Formula & Space group & experiment & Theory & Remark & Result \\
\hline
ordered Ta$_{0.5}$Nb$_{0.5}$N & Imm2, #44 & - & GGA-PBEsol & - & atomic volume 10.7 Å^3/atom \\
rutile germanium(IV) oxide & - & electronic permittivity = 4.4 (along c), refractive index = 2.05 (tetragonal, rutile) & GGA-PBE & doubtful & mean high-frequency relative permittivity 4.563; long-wavelength index of refraction (isotropic average) 2.136 \\